First-principles data

Formula & Space group & Theory & Remark & Volume [Å³ per atom] & experimental value \\
\hline
Ge$_2$STe & #8 & SevenNet-0 (machine-learned potential) & doubtful: it relaxed to a cell whose proportions differ from the given one's by over 8% & 27 & - \\
CdSSe$_4$Zn$_4$ & #44 & PET-MAD-S 1.6+D3(BJ) (machine-learned potential) & - & 23 & - \\
Al$_6$BGaP$_8$ & #1 & PBEsol & - & 19 & - \\
HfWO4 & Cmmm & CHGNet 0.3.0 (machine-learned potential) & - & 13 & - \\
CrN$_3$Ti$_2$ & #164 & MACE-MPA-0 (machine-learned potential) & - & 9 & - \\
Co2NiSi6 & P-3m1 & PBE & - & 13 & - \\
Mg$_4$N$_8$Si$_3$Sn & #160 & PBE & - & 12 & - \\
cubic Cl$_3$CsPb & - & r2SCAN & - & 37 & volume 35.22 Å³/atom (diffraction) \\
SeTe$_4$Zn$_5$ & #160 & PBEsol & - & 27 & - \\
GeO$_4$Si & #20 & PBE & - & 15 & - \\
S$_6$Sn$_2$Zr & #12 & PBE+D3(BJ) & - & 23 & - \\
Cu$_3$S$_2$Se$_2$Ta & #35 & MACE-MPA-0 (machine-learned potential) & - & 23 & - \\
CaLiN & #62 & r2SCAN & - & 14 & - \\
PPbSY & #123 & PET-OMAD-S (machine-learned potential) & - & 24 & - \\
delta-NW & #187 & PBEsol & - & 10 & volume 10.23 Å³/atom (diffraction) \\
Ba$_2$Co$_2$HfMg$_3$Zr & #6 & PET-OMat-S (machine-learned potential) & - & 25 & - \\